Computed values

Crystal & Symmetry & Case & Method & Average volume per atom [Å³ per atom] & lab value \\
\hline
hcp Mg & P63/mmc & - & GGA-PBEsol & 22.5 & volume 23.24 Å³/atom (diffraction) \\
body-centered cubic elemental lithium & - & - & GGA-PBEsol & 20.2 & volume 21.61 Å³/atom (293 K, diffraction) \\
RbO3Cl & R3m, no. 160 & - & r²SCAN & 17.1 & volume 17.51 Å³/atom (diffraction) \\
Li2AlGaTe4 & I-4, no. 82 & - & LDA & 28.4 & - \\
Ba2NCl & R-3m, no. 166 & - & LDA & 25.8 & - \\
cubic KSF & Fm-3m, no. 225 & - & GGA-PBEsol & 14.6 & volume 14.99 Å³/atom (diffraction) \\
sphalerite (zinc monosulfide) & - & at 9 GPa & AM05 & 17.5 & ZnS (F-43m) at ambient pressure: volume 19.09 Å³/atom (diffraction) \\
MgZnO2 & P-4m2 & -1% biaxial strain in the (100) plane & CHGNet 0.3.0 (machine-learned potential) & 12.2 & - \\